compound, space group, case, lab value, method, volume [Å³ per atom]
AgIn2, "R3m, No. 160", at p = 0.5 GPa, AgIn2 (I4/mcm) at ambient pressure: volume 22.17 Å³/atom (diffraction), DFT-LDA, 21